Ge3Si3C2 (space group #25), +2.4% biaxial strain parallel to (001) by GGA-PBEsol → mean atomic volume 16.0 Å3/atom
Bi2YAlO6 (space group #123) by WC (remark: doubtful: it includes the strain energy of another functional's geometry) → heat of formation -2.03 eV per atom
WCrSb2Cl2 (space group P-6m2) by SCAN → magnetization M 0.67 Bohr magnetons per atom
ReO3-type tungsten(VI) oxide, +1.6% biaxial strain parallel to (001) by r²SCAN → mean atomic volume 14.2 Å3/atom; vs measured: unstrained WO3 (P21/c): volume = 13.24 Å³/atom (diffraction)